| Crystal | Symmetry | System | Functional | Average volume per atom [Å^3/atom] | experimental value |
|---|---|---|---|---|---|
| orthorhombic In₃Ga₂Sb₃As₂ | No. 44 | - | DFT (PBEsol) | 29.5 | - |
| trigonal Cs₅RbCl₆ | No. 164 | - | PBE+D3(BJ) | 41.6 | - |
| orthorhombic P | No. 64 | - | DFT (LDA) | 17.3 | volume 19.03 Å³/atom (293 K, diffraction) |
| monoclinic AsSbSe₂Te | No. 10 | - | rev-vdW-DF2 | 26.8 | - |
| rhombohedral GaP | No. 166 | - | PET-OMAD-S (machine-learned potential) | 20.1 | GaP (F-43m): volume 20.24 Å³/atom (diffraction) |
| monoclinic Zr₂TiSnS₈ | No. 12 | - | DFT (PBE) | 23.4 | - |
| trigonal CdCl₂ | No. 164 | - | PET-MAD-S 1.6+D3(BJ) (machine-learned potential) | 24.7 | CdCl2 (R-3m): volume 24.94 Å³/atom (diffraction) |
| WC-type TaN | - | - | DFT (PBEsol) | 10.6 | volume 10.78 Å³/atom (diffraction) |
| orthorhombic Pb₂LaNbO₆ | No. 25 | -2% strain applied along the [001] axis | MACE-MPA-0 (machine-learned potential) | 18.0 | - |
| Cu4InGa3O8 | P-3m1 | -1% biaxial strain in the (10-10) plane | DFT (PBEsol) | 11.5 | - |
| rhombohedral Cd₂PI | No. 160 | +2% strain applied along the [11̄00] axis | DFT (LDA) | 29.7 | - |
| monoclinic AlB₇N₈ | No. 8 | under an applied pressure of 1 GPa | PET-OMAD-S+D3(BJ) (machine-learned potential) | 9.3 | - |
| rhombohedral MgZnHf₂O₆ | No. 146 | - | DFT (r2SCAN) | 11.4 | - |
| orthorhombic LaTaO₄ | No. 31 | - | DFT (PBE) | 24.6 | LaTaO4 (Cmc21): volume 13.72 Å³/atom (diffraction) |
| Mg | Fm-3m | - | EAM (force field) | 22.7 | Mg (P63/mmc): volume 23.79 Å³/atom (diffraction) |
| tetragonal BaCaTi₂O₆ | No. 123 | -1% strain applied along the [110] axis | DFT (PBEsol) | 11.9 | - |